## Ba12Ni2Sn5 (P3), no spin
r2SCAN meta-GGA results
calculated density: 5.04 g/cm³
E_coh per atom: 3.17 eV per atom
Fermi-level density of states: 0.126 per eV per atom

## AcZn2GeSi (I4mm)
r2SCAN+rVV10 results
calculated density: 7.55 g/cm³
energy above the convex hull of competing phases: 33 meV atom⁻¹
E_coh per atom: 3.67 eV per atom
Fermi-level density of states: 0.37 per eV per atom

## RbLiMnI4 (I-4)
r2SCAN+U results
mean atomic volume: 45 Å³/atom

## LiFe2F6 (P21)
r2SCAN+U results
mean atomic volume: 11 Å³/atom
observed: LiFe2F6 (P42nm): volume = 11.34 Å³/atom (diffraction)